Simulation summary

(11-20) wurtzite silver bromide surface in P6$_{3}$mc, #186, film 8.7 angstroms in thickness by PBE0+D3(BJ) → electron affinity χ 3.69 eV [expt.: AgBr (Fm-3m): electron affinity 3.5 eV (approximate value)]
(010) orthorhombic Ge$_{2}$N$_{2}$O surface in Cmc2$_{1}$, #36, film 11.7 angstroms in thickness by HSE06@PBE → calculated minimum direct band gap 2.999 eV
orthorhombic ordered Na$_{2}$AuSb$_{0.5}$As$_{0.5}$ in Amm2, #38 by r2SCAN (remark: doubtful: it includes the strain energy of another functional's geometry) → formation energy per atom -0.56 eV atom⁻¹
GdB6 in Pm-3m, neutral B vacancy, 28-atom cell by PBEsol → average outward displacement of the defect's nearest neighbors -0.056 Å, maximum change in position of a host atom 0.082 Å
(11-20) rhombohedral Hf$_{4}$C$_{3}$N surface in R-3m, #166, film 8.2 angstroms in thickness by r2SCAN → electronic density of states near the Fermi level (within about 0.2 eV) 0.255 states/eV per atom
Sc$_{2}$F$_{3}$Br$_{3}$, Te dopant on a Br site in a sheet, 1/12 substitution by PBE (remark: doubtful) → electron affinity χ 4.69 eV
ReW3S6Se2 in P3m1, trigonal by PBE+D3(BJ) → density ρ 8.380 g/cm3, average nearest-neighbor distance ⟨d$_{NN}$⟩ 2.425 Å, cell length a 3.196 Å, unit-cell parameter c 24.37 Å, mean bond length at the W site for 6-fold coordination 2.451 Å, mean bond length at the Re site for 6-fold coordination 2.388 Å
trigonal Sn$_{8}$Ge$_{4}$Pb$_{3}$Si in P3m1, #156 by r²SCAN+rVV10 → calculated energy gap 0.00 eV
(010) monoclinic ordered Ga$_{0.75}$Al$_{0.25}$As surface in Cm, #8, film 10.2 angstroms in thickness by HSE06@PBE → electron affinity χ 3.67 eV
(001) arsenopyrite iron arsenic sulfide surface, film 7.9 angstroms in thickness by PBEsol (remark: doubtful) → specific surface energy 1.34 J/m²
(100) monoclinic ordered NaCl$_{0.6}$Br$_{0.4}$ surface in C2/m, #12, film 9.1 angstroms in thickness by PBEsol → average nearest-neighbor distance ⟨d$_{NN}$⟩ 2.755 Å, distance between the top and bottom atomic planes of the slab 8.482 Å, smallest interatomic separation 2.668 Å
GaAl11 in Amm2, neutral Ga interstitial, 36-atom cell, Ga-rich by PET-OMAD-S (machine-learned potential) → defect formation enthalpy ΔH$_{f}$ 2.28 eV
(110) zinc-blende gallium antimonide surface in F-43m, #216, film 8.6 angstroms in thickness by HSE06@PBE → ionization potential (IP) 4.77 eV [expt.: ionisation energy 4.91 eV ((110) face)]
Ga2PSb in R3m by PBE → formation energy per atom -0.21 eV atom⁻¹
alpha-alumina by LDA → mean high-frequency relative permittivity 3.219, polarization-averaged long-wavelength refractive index 1.794, optical anisotropy Δn (n$_{e}$ − n$_{o}$) -0.011 [expt.: electronic permittivity 3.1 (single crystal, 300 K), refractive index 1.77 (ruby, ruby), size of the birefringence 0.008 (corundum, single crystal, visible)]
(11-20) hexagonal LiRbO surface in P6$_{3}$/mmc, #194, film 6.8 angstroms in thickness by LDA → calculated energy gap 1.16 eV